MgIn2Se4 (Fd-3m) by r2SCAN+rVV10 -> magnetization M 0.0 Bohr magnetons per atom
intermetallic LiLuPd₂ (Fm3̄m) by DFT (r2SCAN) -> heat of formation -0.7 eV per atom
Li2PdSb (F-43m) by DFT (r2SCAN) -> mean atomic volume 16 A^3/atom
mercury(II) metavanadate (HgV₂O₆) (P1̄) by r2SCAN+rVV10 (remark: without LO-TO splitting) -> highest Γ-point phonon frequency 1005 1/cm
intermetallic Li₃Pd (Fm3̄m) by DFT (r2SCAN) -> room-temperature resistivity 11 uOhm cm
potassium thallium telluride KTlTe₃ (C2/c) by r2SCAN with spin-orbit coupling -> r2SCAN spin splitting at the valence band maximum 0.000 meV, r2SCAN Rashba coefficient αR at the valence band maximum 0.00 eV Å, r²SCAN spin-splitting energy ΔE at the CBM 0.000 meV, Rashba coupling strength αR at the bottom of the conduction band in r2SCAN 0.00 eV Å, r2SCAN VBM valley splitting 0.000 meV
ordered Zr₀.₅Ti₀.₅H (Pmmm) by DFT (r2SCAN) -> magnetization M 0.0 Bohr magnetons per atom
intermetallic LaIrCd₂ (Cmcm) by DFT-PBEsol -> lowest plasma frequency ωp along any direction 2.32 eV, maximum directional plasma frequency ωp,max 3.77 eV, rms electron velocity at the Fermi level 3.94 10⁵ m/s, bulk resistivity times mean free path, ρ0λ 19.0 10⁻¹⁶ Ω m², minimum ρλ over the transport axes 15.2 10⁻¹⁶ Ω m², product of bulk resistivity and mean free path along the least favourable axis 34.1 10⁻¹⁶ Ω m²
CaMn2Bi2 (P21/m) by DFT (r2SCAN) -> volumetric mass density 7.12 g/cc, E_compound − E_competing phases 33 meV per atom, cohesive energy 3.01 eV per atom
YOs₂SiC (Cmcm) by DFT (r2SCAN) -> volumetric mass density 11.17 g/cc, E_compound − E_competing phases -27 meV per atom, cohesive energy 7.12 eV per atom, DOS at the Fermi level 0.41 per eV per atom
sodium bismuth molybdenum oxide Na₅BiMo₄O₁₆ (I4₁/a), temperature: 300 by Boltzmann equation in PET-MAD, on a structure that the potential relaxed and DFT didn't -> directionally averaged lattice contribution to the thermal conductivity at 300 K (MLFF + BTE) 1.02 W/(m·K), κL along the highest-κL direction (BTE, MLIP, 300 K) 1.03 W/(m·K), min. principal κL (300 K, BTE, MLIP) 1.00 W/(m·K), κL,max/κL,min at 300 K (MLIP, BTE) 1.04, average lattice thermal conductivity without isotope scattering at 300 K from the Boltzmann transport equation with a machine-learned interatomic potential 1.03 W/(m·K), mode-averaged relative phonon linewidth ⟨Γ/ω⟩ (MLFF + BTE, 300 K) 5.0 %
CsGaSe3 (P21/c) by r2SCAN+rVV10 -> mean atomic volume 32 A^3/atom; vs experiment: volume = 32.34 Å³/atom (diffraction)
Ge₂P₂Se₆ (R3̄) by DFT (r2SCAN) -> electronic contribution to the dielectric constant from r2SCAN 10.09
delafossite CuTaN2 (R-3m) by r2SCAN+rVV10 -> mh* along the heaviest direction 0.59 m0, splitting between the top two valence bands at the VBM 0.00 eV, minimum interband spacing to the next-higher band over near-edge electron states 2.49 eV, closest approach in energy of the top valence band to the next lower band around the VBM 0.00 eV, limited DOS effective mass of electrons 1.44 m0
1T'''-molybdenum(IV) sulfide by r2SCAN+D4 with independent particles and r2SCAN+D4's gap -> ion-clamped dielectric constant within the independent-particle approximation (IPA) 20.46, polarization anisotropy of the absorption onset 0.38 eV; vs experiment: MoS2 (2H, P63/mmc): electronic permittivity = 6.25 (single crystal, along c, 298 K, infrared reflectance)
Cd₂SeBr₂ (I4̄m2) by a calculation of effective masses (r2SCAN on HSE06+D3's structure, without spin-orbit coupling) -> average hole effective mass 1.05 m0, DOS effective mass of electrons mde 0.23 m0, minimum directional electron effective mass 0.22 m0, electron effective mass in the heaviest direction 0.26 m0, interband spacing to the next-higher band at the electron band edge 2.48 eV, m*_DOS,h 2.34 m0
AlICl₆ (C2) by rev-vdW-DF2 -> volumetric mass density 2.42 g/cc, E_compound − E_competing phases 45 meV per atom; vs experiment: AlICl6 (monoclinic): density = 2.64 g/cm³ (single crystal, X-ray density, single-crystal X-ray diffraction)
YIrAl (Pnma) by DFT-PBE -> current spin polarisation (positive for majority spin) 0.0 %
strontium indium phosphide SrIn₄P (Cmcm) by DFT (r2SCAN) -> heat of formation -0.4 eV per atom
Th₃C₂N (P3̄m1) by DFT (r2SCAN) -> current spin polarisation (positive for majority spin) 0.0 %
barium copper phosphide BaCu₂P₂ (I4/mmm) by rev-vdW-DF2 -> heat of formation -0.6 eV per atom
magnesium tin antimonide Mg₅SnSb₂ (R3̄m) by hybrid DFT (HSE06) -> calculated Eg^dir 1.41 eV
thallium tantalum tungsten oxide TlTaWO₆ (Imma) by hybrid DFT (HSE06) -> calculated band-gap energy 4.3 eV
rubidium barium oxide Rb₂BaO₂ (P3̄m1) by hybrid DFT (HSE06) -> calculated Eg^dir 1.59 eV, volumetric mass density 4.11 g/cc